{"formula": "K6Hg3O", "sg": "No. 12", "case": "at 2 GPa", "xc": "r²SCAN", "V/N [Å3/atom]": 31.2}
{"formula": "ordered Ta0.75Nb0.25NO", "sg": "No. 8", "xc": "DD-r2SCANH", "calculated electronic band gap [eV]": 3.34}
{"formula": "LuBrI2", "sg": "P21/m", "xc": "GGA-PBEsol", "remark": "doubtful", "hole eff. mass (directional harmonic avg.) [m_0]": 0.520}
{"formula": "In2B4As3Bi3", "sg": "No. 156", "xc": "mBEEF", "formation energy [eV/atom]": 0.42}
{"formula": "NbNi8", "sg": "No. 139", "xc": "PBEsol+DMFT", "largest long-lived d-shell local moment in the paramagnetic state [μ_B]": 0.179, "maximum instantaneous local moment of a d shell [μ_B]": 1.738, "quasi-particle mass in units of the bare band mass": 1.764}
{"formula": "TaNi2Ga", "sg": "No. 225", "observed": "volume = 13.05 Å³/atom (diffraction)", "xc": "N12", "V/N [Å3/atom]": 12.9}
{"formula": "BeCdZn2Se4", "sg": "No. 160", "xc": "SevenNet-0 (machine-learned potential)", "remark": "without LO-TO splitting", "highest-frequency Γ mode without LO–TO splitting [1/cm]": 513}
{"formula": "Ag2Ni3In", "sg": "R-3m", "xc": "GGA-PBEsol", "remark": "without LO-TO splitting", "highest-frequency Γ mode without LO–TO splitting [1/cm]": 335}
{"formula": "YLu3C2F4", "sg": "No. 8", "xc": "r²SCAN", "remark": "without LO-TO splitting", "highest-frequency Γ mode without LO–TO splitting [1/cm]": 616}
{"formula": "Ti3TaAl4", "sg": "No. 5", "xc": "BEEF-vdW", "calculated electronic band gap [eV]": 0.00}
{"formula": "Cs3AgF4", "sg": "Immm", "xc": "HSE", "calculated electronic band gap [eV]": 4.06}
{"formula": "Ti2HfZn", "sg": "No. 139", "xc": "r²SCAN", "bulk resistivity × MFP, basal plane [10⁻¹⁶ Ω m²]": 18.07, "ρλ along the c-axis [10⁻¹⁶ Ω m²]": 23.75}